1. MnAlGe (Cm): r²SCAN volume 14.2 Å³ per atom [measured: MnAlGe (P4/nmm): volume 15.15 Å³/atom (diffraction)]
2. La<sub>2</sub>CuPN (P2<sub>1</sub>/m): r²SCAN volume 20.1 Å³ per atom